MgGeN2 [P3m1], neutral O interstitial, under +1.6% of biaxial strain in the (0001) plane (on the ordered crystal's own axes), 36-atom cell by HSE06+D3(BJ) → calculated largest gap near EF 1.482 eV, calculated E_LUMO − E_HOMO 1.482 eV [measured: MgGeN2 (Pna21): band gap 4.28 eV (film, optical transmittance)]
trigonal GaSc2N3 [P-3m1, No. 164] by SCAN → calculated largest gap near EF 1.213 eV, calculated E_LUMO − E_HOMO 1.213 eV